L12 ZrRh₃ in Pm3̄m by the RPA on formation and cohesion (on PBEsol's orbitals) => cohesive energy in the random-phase approximation 6.26 eV per atom
monoclinic NaTl₂BiF₆ in C2/c by r²SCAN+rVV10 => bulk modulus K 35 GPa
hexagonal Ca₂Be₃SiAs₂ in P6₃/mmc by DFT-r2SCAN => density 3.26 g cm⁻³, ΔE vs. competing phases 48 meV atom⁻¹, cohesive energy E_c 3.87 eV per atom
Cs5S2Cl in Pna21 by r²SCAN+rVV10 => formation enthalpy -1.51 eV per atom
monoclinic Sr₃Fe₃O₈ in Cm by DFT-r2SCAN => density 5.31 g cm⁻³, ΔE vs. competing phases 21 meV atom⁻¹, cohesive energy E_c 5.35 eV per atom
cubic VWMn₂ in Fm3̄m by DFT-PBE => shear elastic modulus 109 GPa, Young's modulus 287 GPa
trigonal titanium oxyfluoride (TiOF₂) in P3₁21 by r²SCAN+U => theoretical energy band gap 3.56 eV [experiment: TiOF2 (cubic, Pm-3m): band gap = 2.97 eV (powder, UV-Vis diffuse reflectance)]
hexagonal ScCoSi in P6̄2m by DFT-r2SCAN => shear elastic modulus 88 GPa, Young's modulus 221 GPa
CaNi2PtO6 in C2 by DFT-r2SCAN => V/N 12.2 Å³ per atom
trigonal TlLu(SeO₄)₂ in P3̄m1 by DFT-r2SCAN => V/N 18.0 Å³ per atom
Cs2PdH4 in P42/mnm by DFT-r2SCAN => density 3.64 g cm⁻³, ΔE vs. competing phases -32 meV atom⁻¹, cohesive energy E_c 2.47 eV per atom
NaMnGe2O6 in C2/c by r²SCAN+rVV10 => net magnetization 0.40 μB/atom